L12 PtCu3
functional: r2SCAN meta-GGA
volume: 12.5 Å³/atom

NbAs (I41md)
functional: r2SCAN meta-GGA
volume: 17.6 Å³/atom
lab value: volume = 17.39 Å³/atom (diffraction)

PbHfSnO6 (P4_2nm)
functional: HSE06+D3
volume: 12.6 Å³/atom

ThAu2 (P6/mmm)
functional: r2SCAN meta-GGA
volume: 22.7 Å³/atom
lab value: volume = 22.25 Å³/atom (diffraction)

Y3Nb2Si3 (P6_3/mcm)
functional: r2SCAN meta-GGA
volume: 20.4 Å³/atom

La2Ir2Ga (Cmce)
functional: r2SCAN meta-GGA
volume: 22.2 Å³/atom

RbLaPt4 (P-3m1)
functional: r2SCAN+rVV10
volume: 20.3 Å³/atom

AlTaO4 (I4_1md)
functional: r2SCAN+rVV10
volume: 10.2 Å³/atom
lab value: AlTaO4 (C2/m): volume = 11.73 Å³/atom (diffraction)

orthorhombic BiF3
functional: r2SCAN meta-GGA
volume: 13.9 Å³/atom
lab value: BiF3 (Fm-3m): volume = 12.10 Å³/atom (295 K, diffraction)

TlThN (P4/nmm)
functional: r2SCAN meta-GGA
volume: 23.7 Å³/atom

MgI (P-3m1)
functional: rev-vdW-DF2
volume: 36.9 Å³/atom

ZnRh2Se4 (Fd-3m)
functional: GGA-PBEsol
volume: 20.0 Å³/atom

Ba3Gd2Lu2O9 (R3)
functional: r2SCAN meta-GGA
volume: 16.9 Å³/atom

ordered Hf0.5Zr0.5O2 (P-1)
functional: r2SCAN meta-GGA
volume: 11.7 Å³/atom

YBiCl6 (R3)
functional: r2SCAN+rVV10
volume: 30.4 Å³/atom

Mg2Rh4Ge2H (C2/m), non-spin-polarized
functional: r2SCAN meta-GGA
volume: 12.9 Å³/atom

KNaSiO3 (P2_1)
functional: r2SCAN meta-GGA
volume: 14.3 Å³/atom

La2Ru2Pb (Cmmm), no spin
functional: r2SCAN meta-GGA
volume: 26.0 Å³/atom

ScZrF7 (Cmmm)
functional: r2SCAN meta-GGA
volume: 13.9 Å³/atom

CuIn (P6/mmm)
functional: r2SCAN meta-GGA
volume: 18.3 Å³/atom

ordered K0.5Na0.5Po (P6_3/mmc)
functional: r2SCAN+rVV10
volume: 39.5 Å³/atom

BaRh2Si2 (I4/mmm)
functional: GGA-PBE
volume: 20.7 Å³/atom

Ce3ThN4 (Pm-3m)
functional: r2SCAN meta-GGA
volume: 16.7 Å³/atom

wurtzite AlP (P63mc)
functional: HSE06+D3
volume: 19.9 Å³/atom

Lu2SnSe4 (Fd-3m)
functional: r2SCAN+rVV10
volume: 29.4 Å³/atom

K8OBr6 (Fm-3m)
functional: r2SCAN meta-GGA
volume: 37.1 Å³/atom

Zr12P13Se11 (Pmm2), non-spin-polarized
functional: r2SCAN+rVV10
volume: 19.2 Å³/atom

AcN (P6_3mc)
functional: r2SCAN+rVV10
volume: 24.6 Å³/atom

LaPtGe (Pmmn)
functional: r2SCAN meta-GGA
volume: 21.8 Å³/atom

PbMgZrF8 (C2/c)
functional: r2SCAN meta-GGA
volume: 11.8 Å³/atom

Ca3La8N9H2 (C2/m)
functional: r2SCAN+rVV10
volume: 17.9 Å³/atom

MnGeTe2 (P4/mmm)
functional: r2SCAN+rVV10
volume: 25.2 Å³/atom